Simulation summary

compound	symmetry	case	functional	remark	result	expt.
CrOCl (chromium(III) oxychloride)	Pmmn	2D form, 3 layers	HSEsol	-	maximum site-projected spin moment 2.465 Bohr magnetons	-
GdScO3 (gadolinium scandate)	Pnma	-	DFT-r2SCAN	-	maximum site-projected spin moment 6.843 Bohr magnetons	-
BiFe2AlO6	R3	-	DFT-PBE	-	maximum site-projected spin moment 3.490 Bohr magnetons	-
Bi2LaFeO6	R3	-	DFT-PBE	-	maximum site-projected spin moment 3.937 Bohr magnetons; BiFeO3–BiLaO3 mixing energy (R3c endmembers as reference) 50.33 meV/atom	-
In2Ga2AlAs5	R3m	neutral antisite Al on the As sublattice (Al_{As}) (next to 1 Al and 3 In), 40-atom cell	revPBE	-	maximum site-projected spin moment 0.000 Bohr magnetons	-
Cs2MnH3F3	Fmm2	-	DFT-PBEsol	doubtful	maximum site-projected spin moment 2.127 Bohr magnetons	-
Mg6CdFeO8	P4/mmm	-	DFT-PBEsol	-	maximum site-projected spin moment 3.574 Bohr magnetons	-
TiO2	-	(110) film, about 10 Å thick, with Se for the outermost O	DFT (LDA)	-	maximum site-projected spin moment 0.278 Bohr magnetons	-
4H-BaMnO3	P63/mmc	-	DFT-PBE	not the ground state	maximum site-projected spin moment 2.702 Bohr magnetons	BaMnO3 (P63cm): ordered moment = 1.31 μB (for Mn, at 1.7 K, by neutron diffraction, on a powder)
SrI2 (strontium iodide)	Pnma	S at the I position (S_{I}) (3-fold site), 1 in 16	DFT-PBE	doubtful	maximum site-projected spin moment 0.401 Bohr magnetons	-
CuCrS2	R3m	(11-20) surface, 5.2 Å film	DFT (LDA)	-	maximum site-projected spin moment 3.352 Bohr magnetons	-
Ge2NbTiO8	C222	-	DFT-r2SCAN	-	maximum site-projected spin moment 0.399 Bohr magnetons	-
LiSrTiH6	F-43m	-	DFT-r2SCAN	-	maximum site-projected spin moment 0.523 Bohr magnetons	-
wurtzite AlN	P63mc	Ge substituting for Al, under -0.5% of biaxial strain in the (0001) plane, 1 in 18	DFT-PBEsol	-	maximum site-projected spin moment 0.185 Bohr magnetons	-
CdMnSeTe	R3m	(11-20) surface, 6.5 Å film	DFT-PBEsol	not the ground state	maximum site-projected spin moment 4.185 Bohr magnetons	-
Ni23B6	Fm-3m	-	DFT-PBE	-	maximum site-projected spin moment 0.428 Bohr magnetons	-
rhombohedral bismuth ferrite	R3c	-	DFT-PBE	-	maximum site-projected spin moment 3.522 Bohr magnetons	ordered moment = 3.75 μB (R3c, for Fe)
Fe4Co3Pd	Im-3m	-	DFT-PBE	-	maximum site-projected spin moment 2.677 Bohr magnetons	-
EuCd2As2	P-3m1	-	DFT-PBE	-	maximum site-projected spin moment 6.599 Bohr magnetons	-
ZrVF6	I4/mmm	-	DFT-r2SCAN	-	maximum site-projected spin moment 2.167 Bohr magnetons	-
Ba2FeTaO6	P4/mmm	-	DFT-HSE06	-	maximum site-projected spin moment 4.237 Bohr magnetons	-
nickel orthosilicate spinel	-	-	DFT (LDA)	-	maximum site-projected spin moment 1.531 Bohr magnetons	Ni2SiO4 (Pnma): ordered moment = 2.03 μB (for Ni, 2 K, neutron powder diffraction)
Sr2TiMnO6	Fm-3m	-	PBE+U	not the ground state	maximum site-projected spin moment 2.712 Bohr magnetons	-
Cu3Ni5	I4/mmm	-	WC	-	maximum site-projected spin moment 0.426 Bohr magnetons	-
KMnP(100) slab	P4/nmm	5.7 Å film	DFT-PBE	not the ground state	maximum site-projected spin moment 2.829 Bohr magnetons	-
GdZn(110) slab	Pm-3m	7.7 Å film	DFT-PBE	-	maximum site-projected spin moment 6.862 Bohr magnetons	-
CeLaTe6	Amm2	sheet, 2 layers	DFT (LDA)	-	maximum site-projected spin moment 0.523 Bohr magnetons	-
AuCrS2	R-3m	-	DFT-r2SCAN	-	maximum site-projected spin moment 3.028 Bohr magnetons	-
Si12ON15	P1	-	r²SCAN+D3(BJ)	-	maximum site-projected spin moment 0.121 Bohr magnetons	-
Ca2Mn3O8	C2/m	-	TPSS	-	maximum site-projected spin moment 2.766 Bohr magnetons	ordered moment = 2 μB (for Mn, 4 K, neutron powder diffraction)
VS2O8	R3	-	revPBE	-	maximum site-projected spin moment 1.302 Bohr magnetons	-
Ge3Si3N8	P-6	neutral Ge vacancy, 28-atom cell	DFT-r2SCAN	doubtful	maximum site-projected spin moment 0.636 Bohr magnetons	-